First-principles data

* orthorhombic WSi$_{2}$C$_{3}$ in Imm2, uniaxially strained by -0.75% along [001]: r²SCAN calculated electronic band gap 0.00 eV
* tetragonal V$_{8}$Ir in I4/mmm: SCAN+rVV10 electronic density of states near the Fermi level (within about 0.2 eV) 1.072 states/eV per atom
* trigonal BaY$_{2}$S$_{3}$ in P$\bar{3}$m1: r²SCAN electronic density of states near the Fermi level (within about 0.2 eV) 0.376 states/eV per atom, Drude plasma energy ħω_p averaged over directions 4.439 eV, bare in-plane plasma frequency ω$_{p}$,ab 4.730 eV, Drude plasma frequency for light polarized along c 3.791 eV, direction-averaged ρλ 18.57 10⁻¹⁶ Ω m², resistivity–mean free path product in the basal plane 16.32 10⁻¹⁶ Ω m²
* rhombohedral In$_{3}$GaSbAs$_{3}$ in R3m: MACE-MPA-0 (machine-learned potential) bulk elastic modulus 50 GPa
* double perovskite strontium aluminum niobate: LDA (VWN) calculated minimum direct energy gap 2.998 eV
* orthorhombic BaPdZn$_{2}$Sn in Imm2, P = 2 GPa: r²SCAN electronic density of states near the Fermi level (within about 0.2 eV) 0.354 states/eV per atom
* monoclinic Cu$_{2}$Al$_{2}$Te$_{3}$Se in C2: HSE mean interatomic distance between tellurium and its 4 nearest neighbouring atoms 2.613 Å
* rhombohedral CdZn$_{4}$SeTe$_{4}$ in R3m, biaxially strained by +2.4% in the (10$\bar{1}$0) plane: PET-MAD-S 1.6 (machine-learned potential) V/N 29.4 Å3/atom
* Sr2PdO4 in Cmmm: DFT-LDA aggregate shear-wave velocity V$_{S}$ 3.087 km/s, Debye temperature derived from elastic moduli 408.1 K
* orthorhombic NbVFe in Imma, biaxially strained by +1.2% in the (010) plane: PET-OMat-S (machine-learned potential) lowest optical-branch frequency at the BZ center (negative for an imaginary mode) 102.4 cm-1
* triclinic Ga$_{4}$Te$_{3}$Se$_{3}$ in P1: DFT-LDA calculated minimum direct energy gap 1.030 eV
* BaGaInS4 in P4/nbm: SevenNet-0 (machine-learned potential) V/N 27.5 Å3/atom
* Fe2CrCSn in P4/mmm: r2SCAN+rVV10 net magnetic moment μ 1.30 μB/atom
* tetragonal LiCu$_{2}$AsS$_{4}$ in I$\bar{4}$2m: r²SCAN direction-averaged hole mass m$_{h}$ (harmonic mean) 0.484 m₀
* InTaO4 in P21/c: r²SCAN ε$_{s}$ 20.1
* orthorhombic CsMg$_{2}$Zn$_{2}$As$_{3}$ in Pmmm: GGA-PBEsol average electron effective mass 0.13 m₀
* monoclinic SrCa$_{3}$Au$_{4}$As$_{4}$ in C2/m: SevenNet-l3i5 (machine-learned potential) Voigt–Reuss–Hill shear modulus 18.53 GPa, E$_{VRH}$ 49.91 GPa, maximum phonon frequency at Γ (simulation cell) 190.1 cm-1, ν$_{H}$ 0.347, polycrystalline longitudinal elastic wave velocity v$_{l}$ 3.232 km/s, aggregate shear-wave velocity V$_{S}$ 1.565 km/s
* monoclinic Ge$_{2}$BiSbTe$_{5}$ in Cm: HSE (remark: doubtful: the gap is so narrow that the bands may be crossed or inverted) calculated minimum direct energy gap 0.420 eV
* trigonal Cd$_{4}$Zn$_{2}$S$_{3}$Se$_{3}$ in P3m1: DFT-LDA formation energy -0.63 eV/atom
* rhombohedral In$_{3}$Al$_{2}$PSb$_{4}$ in R3m, (0001) biaxial strain, ε$_{∥}$ = +3%, ε$_{⊥}$ = 0: GAM strain energy 15.84 meV atom⁻¹, average in-plane stress (σ$_{xx}$ + σ$_{yy}$)/2 (tensile > 0) 2.463 GPa
* Pb5SSe3Te in I4mm: revTPSS average electron effective mass 0.56 m₀
* metallic silver, uniaxially strained by -0.8% along [111]: GGA-PBEsol V/N 16.6 Å3/atom; vs expt.: unstrained Ag (Fm-3m): volume 16.87 Å³/atom (diffraction)
* tetragonal HgZnSn$_{2}$Bi$_{4}$ in I$\bar{4}$: PET-OMAD-S (machine-learned potential) formation energy 0.12 eV/atom
* scheelite lutetium vanadate: r2SCAN+D3(BJ)-ATM formation energy -3.25 eV/atom
* orthorhombic zirconium monoboride in Cmcm: GGA-PBEsol bulk elastic modulus 176 GPa
* tetragonal ZrCuGeSi in P4/nmm: SevenNet-l3i5 (machine-learned potential) lowest optical-branch frequency at the BZ center (negative for an imaginary mode) 87.47 cm-1
* cubic Ag$_{4}$I$_{3}$Cl in Pm$\bar{3}$m: GFN1-xTB (tight binding) V/N 27.4 Å3/atom
* monoclinic Sb2SSeTe in P2_1/m: rVV10 formation energy -0.24 eV/atom
* Sr3AsBr3 in Pm-3m, #221, on the lattice of Sr3SbBr3: r²SCAN calculated minimum direct energy gap 2.040 eV
* tetragonal strontium trisulfide in P$\bar{4}$2$_{1}$m: BEEF-vdW V/N 23.4 Å3/atom
* tetragonal Li$_{6}$SbAs in P4/nmm, periodic 2/2 multilayer: r²SCAN formation energy -0.78 eV/atom
* rhombohedral ScInAl$_{2}$N$_{4}$ in R$\bar{3}$m: GGA-PBEsol direction-averaged hole mass m$_{h}$ (harmonic mean) 0.699 m₀, Voigt–Reuss–Hill shear modulus 148.0 GPa, E$_{VRH}$ 363.8 GPa, C$_{11}$ 443.7 GPa, C$_{12}$ 129.9 GPa